DFT results

With PBE0@PBE, we obtain for kesterite-type Ag2GeS4Zn a calculated direct band gap of 2.716 eV. As measured, Ag2GeS4Zn (tetragonal, I-42m) has a band gap of 2.5 eV. Calculations on PSbScTa (P-6m2, No. 187) (under uniaxial strain of +2.4% in the [0001] direction, other dimensions fixed) with PBEsol yield a calculated electronic band gap of 0.00 eV. With PBE, we obtain for SrCaTiO4 (I4mm) (-2% biaxial strain in the (001) plane) (remark: doubtful) a CBM effective mass of 0.58 mₑ. Calculations on wurtzite aluminium antimonide (at 0.5 GPa) with MACE-MPA-0 (machine-learned potential) yield a C44 of 22.48 GPa, a ν_VRH of 0.305, an isotropic aggregate V_P of 4.566 km/s, a transverse elastic wave velocity in the polycrystal of 2.418 km/s and a θ_D from the mean sound velocity of 259.9 K. Experiment gives AlSb (F-43m) at ambient pressure a Poisson's ratio of 0.26 (polycrystal, 298 K), a longitudinal speed of sound of 4.91 km/s, a transverse speed of sound of 2.84 km/s and a Debye temperature of 292 K (referred to 0 K). Calculations on ordered Zr0.5Ti0.5O2 (Pc, No. 7) ((010) biaxial strain, ε_∥ = -3.6%, ε_⊥ = 0) with PBEsol yield a CBM effective mass of 1.75 mₑ. With PBE, we obtain for Mo3Pd (Pm-3m, No. 221) (remark: doubtful) an average v_F of 5.684 10⁵ m/s. With PBEsol, we obtain for Hg2Te3Zn (C2, No. 5) ((100) biaxial strain, ε_∥ = +2%, ε_⊥ = 0) a strain-induced change in total energy of 4.974 meV per atom and a ⟨σ_∥⟩ (tension positive) of 1.284 GPa. Calculations on BaBiCdF (P4/nmm, No. 129) (ε_[001] = -1%, uniaxial) with PBE (remark: without LO-TO splitting) yield a highest phonon wavenumber at q = 0 (without LO–TO splitting) of 197 1/cm. Calculations on CsF6HfK (P3m1, No. 156) (+2.4% (0001) biaxial strain) with GW (G0W0 from PBEsol) yield a calculated direct band gap of 10.51 eV. With r2SCAN, we obtain for Ge2N4Si (I-42d, No. 122) (+1% (001) biaxial strain) a calculated direct band gap of 3.085 eV. With r2SCAN, we obtain for gallium(III) nitride (+2.4% (11-20) biaxial strain) an atomic volume of 11.8 Å³/atom. Experiment gives unstrained GaN (P63mc) a volume of 11.52 Å³/atom (diffraction). With PBEsol, we obtain for Co3Fe (C2/m, No. 12) a net spin moment of 1.89 μ_B/atom. With PBEsol, we obtain for Ca2In (Pnma, No. 62) (+2% (001) biaxial strain) a maximum first-shell bond length around calcium of 4.008 Å and an ε_⊥ (normal to the (001) plane) of -1.180 %. Calculations on CoNiSi4 (R-3m) (-0.5% biaxial strain in the (10-10) plane) with PBEsol yield a mean density of states in a window of roughly ±0.2 eV centred on E_F of 0.176 states/eV per atom, a strain-induced change in total energy of 0.639 meV per atom and a ⟨σ_∥⟩ (tension positive) of -1.625 GPa. Calculations on Al2PtZr (Pmma, No. 51) with PBEsol yield a ρ of 8.604 g cm⁻³, a mean nearest-neighbour distance of 2.789 Å, a lattice parameter along the a axis of 5.700 Å, a cell length b of 4.025 Å, a c of 5.724 Å and an average distance from the Zr site to its 12 nearest neighbors of 2.856 Å. Calculations on C7NbTa6 (Immm, No. 71) (-1% (010) biaxial strain) with PBEsol yield a mean density of states in a window of roughly ±0.4 eV centred on E_F of 0.311 states/eV per atom, a strain-induced change in total energy of 6.285 meV per atom and a ⟨σ_∥⟩ (tension positive) of -9.465 GPa. With PBEsol, we obtain for CSiW2 (R-3m, No. 166) (at 4.5 GPa) a mean density of states in a window of roughly ±0.2 eV centred on E_F of 0.545 states/eV per atom and an average v_F of 5.110 10⁵ m/s. Calculations on Zr3InN4 (Pm-3m) with r2SCAN yield an atomic volume of 12.4 Å³/atom. With PBE, we obtain for BDyFe3 (Imma, No. 74) an atomic volume of 14.2 Å³/atom. With PBEsol, we obtain for Na4TiP2O9 (Cmme) (+2% uniaxial strain along [001]) a lattice parameter along the a axis of 6.992 Å, a cell length b of 15.47 Å, a c of 7.759 Å, a ρ of 2.736 g cm⁻³, a mean nearest-neighbour distance of 1.779 Å and a d_min(P–first shell) of 1.526 Å. With PBEsol, we obtain for ordered Ta0.5Nb0.5Co3 (P4/mmm, No. 123) (-1.6% (001) biaxial strain) (remark: doubtful) a strain-induced change in total energy of 8.605 meV per atom. Calculations on Cu8Mg3Pd (P-4m2, No. 115) (+2.25% [100]/[001] shear strain) with PBEsol yield a mean density of states in a window of roughly ±0.4 eV centred on E_F of 0.354 states/eV per atom and a shear stress σ_s of 1.307 GPa. Calculations on aluminium tantalate (Cmc21, No. 36) (under uniaxial strain of +3% in the [001] direction, other dimensions fixed) with PBE yield a mean nearest-neighbour distance of 1.855 Å, a d_min(O–first shell) of 1.796 Å and a maximum first-shell bond length around oxygen of 2.019 Å. With PET-OMAD-S+D3(BJ) (machine-learned potential), we obtain for LiNaNb2O6 (R3, No. 146) (-0.8% (0001) biaxial strain) an atomic volume of 11.4 Å³/atom.